Computed values

| crystal | symmetry | case | method | remark | result | measured |
|---|---|---|---|---|---|---|
| Sc-Pd-Rh compound Sc<sub>2</sub>PdRh | P4/mmm | - | PET-OMAD-S (machine-learned potential) | - | Hill shear modulus 39.70 GPa; Young's modulus (Voigt–Reuss–Hill average) 107.7 GPa; c<sub>11</sub> 161.8 GPa; c<sub>12</sub> 105.2 GPa; c<sub>13</sub> 108.0 GPa; c<sub>33</sub> 159.6 GPa | - |
| PtAg3 | Pm-3m | at 8 GPa | HSE | - | lowest zone-center optical phonon frequency (negative if imaginary) 124.9 1/cm | - |
| herzenbergite (SnS) | - | uniaxially strained by -2% along [001] | HISS | - | computed direct band gap 1.928 eV | unstrained SnS (orthorhombic, Pnma): smallest direct gap = 1.3 eV (approximate) |
| CuBiOTe | P4/nmm | - | vdW-DF-cx | - | computed energy gap 0.00 eV | band gap = 0.4 eV (approximate value) |
| SrCa2As2 | P-3m1 | - | mBEEF | - | formation energy -1.31 eV per atom | - |
| Mg3MoP4 | Pmn21 | -0.5% uniaxial strain along [100] | B1WC | - | computed direct band gap 1.610 eV | - |
| cesium hafnium fluoride Cs<sub>2</sub>HfF<sub>6</sub> | P-3m1 | - | optB88-vdW | - | volume 19.1 Å³ per atom | volume = 19.65 Å³/atom (diffraction) |
| lithium strontium silver antimonide LiSr<sub>2</sub>AgSb<sub>2</sub> | P-6m2 | - | AM05 | - | formation energy -0.83 eV per atom | - |
| half-Heusler HfIrSb | F-43m | - | HSE | - | electron band mass 0.30 m0 | - |
| zinc yttrium nitride ZnY<sub>3</sub>N | Pm-3m | - | HSE | without LO-TO splitting | ω<sub>max</sub>(Γ) 365 1/cm | - |
| strontium lead nitride SrPbN<sub>2</sub> | I-42d | - | r²SCAN | without LO-TO splitting | ω<sub>max</sub>(Γ) 556 1/cm | - |
| GaAl<sub>2</sub>BN<sub>4</sub> | I-42m | - | PET-MAD-S 1.6 (machine-learned potential) | - | bulk modulus K 224 GPa | - |
| gallium tantalum oxide GaTaO<sub>4</sub> | F-43m | - | HSE | - | ν (Hill average) 0.406; longitudinal acoustic velocity (polycrystalline average) 5.977 km s⁻¹; polycrystalline shear wave velocity 2.377 km s⁻¹; Debye temperature (elastic) 274.4 K | - |
| Sn4TiS4Se6 | P3m1 | - | rVV10 | - | formation energy -0.52 eV per atom | - |
| Rh-In compound RhIn<sub>6</sub> | P4/mmm | in the unit cell of NiIn<sub>6</sub> | GGA-PBEsol | - | DOS within ~0.2 eV of E<sub>F</sub> 0.496 states/eV per atom | - |
| vanadium molybdenum oxide VMoO<sub>5</sub> | P4/n | - | r2SCAN+D3(BJ)-ATM | - | volume 13.0 Å³ per atom | volume = 13.30 Å³/atom (diffraction) |